1. tetragonal Mn$_2$PtGe [#123]: r2SCAN magnetization M 0.0 μB/atom
2. defect pyrochlore CsW$_2$O$_6$: r²SCAN+rVV10 magnetization M 0.1 μB/atom
3. trigonal CaGaSnH [#156]: PBE magnetization M 0.0 μB/atom
4. orthorhombic BeMnAl$_2$O$_6$ [#31]: r²SCAN+U (remark: the magnetic order is undecided) magnetization M 0.3 μB/atom
5. cubic Pb$_2$CrOsO$_6$ [#225]: r2SCAN magnetization M 0.0 μB/atom
6. trigonal Zn$_2$MnO$_3$ [#157]: r²SCAN+U magnetization M 0.0 μB/atom
7. rhombohedral SiI$_3$ [#148]: r²SCAN+D4 magnetization M 0.0 μB/atom
8. hexagonal Cs$_3$TaSe$_5$ [#176]: r²SCAN+rVV10 magnetization M 0.0 μB/atom
9. monoclinic Cd$_4$SiS$_6$ [#9]: r²SCANh magnetization M 0.0 μB/atom
10. CsCoO2 [Fdd2]: HSE06 magnetization M 0.0 μB/atom
11. hexagonal Hf$_3$Ti$_2$Ga$_3$ [#193]: r2SCAN magnetization M 0.2 μB/atom
12. monoclinic CaSb$_2$ [#11]: r²SCAN+rVV10 magnetization M 0.0 μB/atom
13. CaMg4GeSb2 [R-3m]: r2SCAN magnetization M 0.0 μB/atom
14. tetragonal Co$_2$NiGa [#123]: r2SCAN magnetization M 0.0 μB/atom
15. hexagonal LaC$_9$ [#191]: r2SCAN magnetization M 0.0 μB/atom
16. double perovskite Ca2FeMoO6: r2SCAN magnetization M 0.4 μB/atom [experimental value: saturation moment per atom = 0.37 μB (monoclinic double perovskite, ceramic, SQUID magnetometry)]